Benchmark for C9H10AgNO2 (P21)

Volume
- calculated, r2SCAN+rVV10: 9.19 Å³/atom
- experiment: 9.79 Å³/atom (292 K, diffraction)